Calculated properties

Task: estimate the r2SCAN meta-GGA result for Co₂AlSi₂ [No. 164] (+0.75% biaxial strain in the (10-10) plane) (remark: without LO-TO splitting).
Answer: highest zone-center phonon 425 cm-1

Task: estimate the AM05 result for BaCd₂O₃ [No. 71] (remark: without LO-TO splitting).
Answer: highest zone-center phonon 402 cm-1

Task: estimate the PET-OMAD-S (machine-learned potential) result for VAgSi2 [P4/mmm] (remark: without LO-TO splitting).
Answer: highest zone-center phonon 355 cm-1

Task: estimate the DFT-LDA result for CsAuC₂ [No. 123] (remark: without LO-TO splitting).
Answer: highest zone-center phonon 2030 cm-1
As measured, it has a highest zone-centre phonon of 1993 cm⁻¹ (powder, Raman).

Task: estimate the DFT (PBEsol) result for Hf₄AsGaN₂ [No. 187] (remark: without LO-TO splitting).
Answer: highest zone-center phonon 517 cm-1

Q: What does DFT (PBEsol) give for Pb₅Si₂C [No. 156] (remark: without LO-TO splitting)?
A: The highest zone-center phonon is 855 cm-1.

Q: What does PET-MAD-S 1.6+D3(BJ) (machine-learned potential) give for YHAt₂ [No. 194] (remark: without LO-TO splitting)?
A: The highest zone-center phonon is 872 cm-1.

Q: What does r2SCAN meta-GGA give for InNiF6 [R-3] (+3% uniaxial strain along [0001]) (remark: without LO-TO splitting)?
A: The highest zone-center phonon is 591 cm-1.